First-principles data

WGdO4Cl (No. 12) by r2SCAN (remark: the magnetic order is undecided) -> largest atomic moment 6.88 μB, magnetisation 0.00 T, lead of parallel spins over the best other order 0.0 meV per magnetic atom
Au3Ni (No. 123) by r2SCAN -> density 17.08 g/cm³, energy above competing phases 59 meV/atom, cohesive energy 3.64 eV/atom, states at Fermi level 0.20 per eV per atom
Y2C electride (R-3m) by r2SCAN+D4 -> bulk modulus 66 GPa
Y4Al2O9 (P21/c), Cr on Al's site by r2SCAN, against HSE06's band edges -> defect's donor level, below the conduction-band bottom 2.57 eV, defect's acceptor level, above the valence-band top 4.46 eV, defect's deepest level, from the nearer band edge 2.57 eV, peak of the defect's emission 1.92 eV, defect's classical barrier to capture 0.59 eV
NbTiYO6 (No. 14) by r2SCAN+U -> bulk modulus 166 GPa
MnCo5Al4 (R-3m) by r2SCAN -> shear modulus 118 GPa, Young's modulus 293 GPa
CrMgO4 (No. 12) by r2SCAN, of the electrons alone, at long wavelengths -> birefringence 0.053, refractive index 1.838
Fe2CoSn3 (Cmmm) by r2SCAN -> density 7.99 g/cm³, energy above competing phases 167 meV/atom, cohesive energy 3.89 eV/atom, states at Fermi level 0.56 per eV per atom
Ga3YN4 (No. 8) by HSE06 -> calculated least direct gap 2.81 eV, calculated band gap with spin-orbit coupling 2.51 eV
Mo2PrSi2C (No. 123) by r2SCAN -> bulk modulus 179 GPa
Mg2SeS(112) surface (No. 115) by r2SCAN+rVV10 -> surface energy 0.69 J/m2
VCeN2 (No. 59) by r2SCAN -> volume 12.2 Å³/atom
Rh2Pt7 (P-31m) by r2SCAN -> shear modulus 89 GPa, Young's modulus 239 GPa
BaGaF5 (P212121) by HSE06 -> calculated least direct gap 8.54 eV
AlNb3 (No. 63) by r2SCAN -> calculated band gap 0.00 eV; vs observed: AlNb3 (Pm-3n): band gap 0 eV (a metal, no gap)
NaCu2S2 (P-3m1), (10-11) surface by r2SCAN -> work function 4.83 eV